DFT results

PET-OMAD-S (machine-learned potential) predicts that CsCl-type YAg has a cell volume per atom of 23.0 Å3/atom. Measurements on it find a volume of 23.52 Å³/atom (diffraction).
WC gives SrBaO₄ in C2/m a conduction-band effective mass of 0.56 m0.
r2SCAN meta-GGA gives CaMg₂ZnBi₂N₆ in P1 a maximum zone-centre vibrational frequency of the computational cell of 666.4 cm⁻¹ and an energy of mixing ΔE_mix (reference states: CaMg₃Bi₂N₆ and CaZn₃Bi₂N₆, both in space group P1) of 4.488 meV/atom.
MACE-MPA-0 (machine-learned potential) predicts that In₂Se in P-3m1 has a cell volume per atom of 28.6 Å3/atom.
r2SCAN meta-GGA gives Fe2P-type Pd₂Ge (+1% biaxial strain in the (0001) plane) (remark: without LO-TO splitting) an ω_max(Γ) of 228 cm⁻¹.
PET-OMat-S (machine-learned potential) predicts that BaTa2O6 in P-31m (+0.8% biaxial strain in the (0001) plane) has a cell volume per atom of 16.3 Å3/atom.
r2SCAN+D3(BJ) gives Rb2CdF2I2 in I4/mmm a static k value of 7.1.
r2SCAN meta-GGA predicts that TiRh3 in Pm-3m (+3% uniaxial strain along [001], other dimensions held) has an avg. NN distance rNN of 2.701 Å, a shortest Ti–neighbor distance in the first coordination shell of 2.701 Å and a d_max from Ti to its first coordination shell of 2.742 Å.